{"formula": "La4ZnAg5", "sg": "Amm2", "xc": "HSE06", "calculated electronic band gap [eV]": 0.0}
{"formula": "trigonal ZnLiNaS2", "sg": "P3m1, trigonal", "xc": "r2SCAN", "calculated electronic band gap [eV]": 2.5, "experiment": "ZnLiNaS2 (alloy, P-3m1): band gap 3.41 eV (UV-Vis transmission)"}
{"formula": "rhombohedral Co5Ru2", "sg": "R-3m, rhombohedral", "xc": "SevenNet-0 (machine-learned potential)", "stiffness matrix element C44 [GPa]": 47.41, "isotropic Poisson ratio (VRH)": 0.392, "longitudinal sound speed in the polycrystalline material [km s⁻¹]": 6.179, "polycrystalline transverse sound velocity [km s⁻¹]": 2.601, "Debye temperature ΘD from the average sound velocity [K]": 380.3}
{"formula": "Au2Cu", "sg": "Fmmm", "case": "I4/mmm order", "xc": "PBEsol", "cell volume per atom [Å³/atom]": 15}
{"formula": "hexagonal Co5Rh", "sg": "P-62m, hexagonal", "xc": "r2SCAN", "net magnetization [μ_B/atom]": 1.6}
{"formula": "rhombohedral RbGeCl3", "sg": "R-3, rhombohedral", "xc": "r2SCAN+D3(BJ)", "remark": "doubtful: it includes the strain energy of another functional's geometry", "ΔEf [eV atom⁻¹]": -1.5}
{"formula": "hexagonal PbS2", "sg": "P63mc, hexagonal", "xc": "r2SCAN+rVV10", "calculated electronic band gap [eV]": 0.3}
{"formula": "Ga4NP3", "sg": "P3m1", "case": "-1% uniaxial strain along [1-100]", "xc": "GFN1-xTB (tight binding)", "cell volume per atom [Å³/atom]": 20}
{"formula": "BaTaCoO6", "sg": "P312", "case": "spins parallel", "xc": "optB86b-vdW", "remark": "doubtful: the cell isn't fully relaxed", "largest local magnetic moment (spin contribution) [μB]": 1.208}
{"formula": "monoclinic C5H8O3S2", "sg": "P21/c, monoclinic", "case": "at 1 gigapascals", "xc": "rVV10", "calculated direct band gap [eV]": 2.756}
{"formula": "tetragonal Co4HfGe6", "sg": "I-42m, tetragonal", "case": "+1% strain applied along the [110] axis", "xc": "PBEsol", "density of states within about 0.4 eV of the Fermi energy [states/eV per atom]": 0.526, "strain-induced change in total energy [meV/atom]": 0.377, "σ (uniaxial, tension positive) [GPa]": 0.958}
{"formula": "Ag3BiO4", "sg": "Aem2", "xc": "MACE-MPA-0 (machine-learned potential)", "remark": "doubtful", "K0 [GPa]": 47}